Benchmark for anyuiite (AuPb2)

### Volume
| source | value | notes |
|---|---|---|
| SCAN | 25.61 Å³/atom | calculated |
| DFT (LDA) | 24.56 Å³/atom | calculated |
| MACE-MPA-0 (machine-learned potential) | 26.91 Å³/atom | calculated |
| PET-MAD-S 1.6 (machine-learned potential) | 26.46 Å³/atom | calculated |
| DFT-PBE | 26.91 Å³/atom | calculated |
| DFT-r2SCAN | 26.2 Å³/atom | calculated |
| AM05 | 25.67 Å³/atom | calculated |
| PET-OMAD-S (machine-learned potential) | 25.34 Å³/atom | calculated |
| DFT-PBEsol | 25.4 Å³/atom | calculated |
| RPBE | 27.84 Å³/atom | calculated |
| PBE+D3(BJ) | 25.6 Å³/atom | calculated |
| SevenNet-l3i5 (machine-learned potential) | 27.01 Å³/atom | calculated |
| lab | 25.13 Å³/atom | diffraction |